DFT results

With r2SCAN+U, we obtain for triclinic BaCoNb2O8 [P-1, no. 2] (at 600 K) an intragrain lattice thermal conductivity along a for a grain size of 100 nm of 1.0 W/(m·K), a b-axis κ_ph within one 100 nm crystallite of 1.5 W/(m·K) and a κ_L ∥ c (within one 100 nm grain) of 0.83 W/(m·K). Calculations on orthorhombic KSrVO4 [P2_12_12_1, no. 19] with r2SCAN yield a K-projected ⟨ω_ph⟩ of 136 1/cm, a Sr-projected ⟨ω_ph⟩ of 132 1/cm, a V-projected ⟨ω_ph⟩ of 429 1/cm and an O-projected ⟨ω_ph⟩ of 403 1/cm. Calculations on tetragonal SrTe3O8 [P4_2/m, no. 84] with r2SCAN yield a high-frequency dielectric constant of 4.71, an ε_0 − ε_∞ of 17.7, a refractive index (RI) of 2.17, a birefringence δ of 0.288, an optical reflectivity at photon energies below E_g of 0.136 and an electronic dipole polarizability of 21.1 Å³ per formula unit. With r2SCAN+rVV10, we obtain for cubic ZnRh2Te4 [Fd-3m, no. 227] (remark: without LO-TO splitting) a top zone-centre optical mode of 233 1/cm. Calculations on orthorhombic SrZn2Ti2O7 [Imm2, no. 44] with r2SCAN yield a minimum titanium–oxygen bond distance d_min of 1.79 angstrom, a minimum zinc–oxygen bond distance d_min of 2.00 angstrom and a minimum strontium–oxygen bond distance d_min of 2.51 angstrom. Calculations on orthorhombic Rb2CoS2 [Ibam, no. 72] with r2SCAN+rVV10 yield a minimum cobalt–sulfur bond distance d_min of 2.32 angstrom and a minimum rubidium–sulfur bond distance d_min of 3.34 angstrom. Calculations on rhombohedral Mg5Ni3O8 [R-3m, no. 166] (at 600 K) with r2SCAN+U yield a κ_L along a of 11 W/(m·K), a κ_L along b of 11 W/(m·K) and a κ_lat (c axis) of 10 W/(m·K). With r2SCAN + spin-orbit coupling, we obtain for electron transport in orthorhombic NaCl3 [Pnma, no. 62] a Seebeck coefficient at 900 K and a carrier concentration of 1e+18 cm⁻³ of -822 μV/K, a Seebeck coefficient at 900 K and a carrier concentration of 1e+19 cm⁻³ of -624 μV/K, a Seebeck coefficient at 900 K and a carrier concentration of 1e+20 cm⁻³ of -425 μV/K and a Seebeck coefficient at 900 K and a carrier concentration of 1e+21 cm⁻³ of -225 μV/K. With r2SCAN + spin-orbit coupling, we obtain for p-type carriers in tetragonal Hg2SnSe4 [I-4, no. 82] (remark: The undoped crystal's own electrons and holes change the coefficient by 10 μV/K or more up to 10¹⁸ per cm³ at 600 K and up to 10¹⁹ at 900 K, and the second set's often at heavier doping and lower temperature too. Those values, of which some even have their sign reversed, hang on the gap, and on giving electrons and holes the same relaxation time. r2SCAN usually makes a gap too narrow. HSE06 gives these bands a gap of 0.91 eV) a Seebeck coefficient at 600 K and a carrier concentration of 1e+18 cm⁻³ of 532 μV/K, a Seebeck coefficient at 600 K and a carrier concentration of 1e+19 cm⁻³ of 405 μV/K, a Seebeck coefficient at 600 K and a carrier concentration of 1e+20 cm⁻³ of 230 μV/K and a Seebeck coefficient at 600 K and a carrier concentration of 1e+21 cm⁻³ of 105 μV/K. With r2SCAN + spin-orbit coupling, we obtain for p-type carriers in rocksalt GeSe [Fm-3m, no. 225] (remark: The undoped crystal's own electrons and holes change the coefficient by 10 μV/K or more up to 10¹⁸ per cm³ at 300 K, up to 10¹⁹ at 600 K and up to 10¹⁹ at 900 K, and the second set's often at heavier doping and lower temperature too. Those values hang on the gap, and on giving electrons and holes the same relaxation time. r2SCAN usually makes a gap too narrow. HSE06 gives these bands a gap of 0.14 eV) a max. power factor/τ (T = 300 K) of 19 ×10¹⁰ W/(m K² s), a max. power factor/τ (T = 600 K) of 84 ×10¹⁰ W/(m K² s) and a max. power factor/τ (T = 900 K) of 150 ×10¹⁰ W/(m K² s). With r2SCAN, we obtain for hexagonal Li2B10H10 [P6_422, no. 181] a powder SHG coefficient of 0.00 pm/V and a largest nonlinear optical coefficient d with fundamental and second harmonic polarised in the same direction of 0.00 pm/V. With HSE06, we obtain for inverse spinel Zn2SnO4 [Imma, no. 74] a high-frequency dielectric constant of 3.79, a refractive index (RI) of 1.95, a birefringence δ of 0.073, an optical reflectivity at photon energies below E_g of 0.103 and an electronic dipole polarizability of 9.32 Å³ per formula unit. When Zn2SnO4 (Fd-3m) is measured, the electronic permittivity is 4.13 (film, optical reflectance) and the refractive index is 2.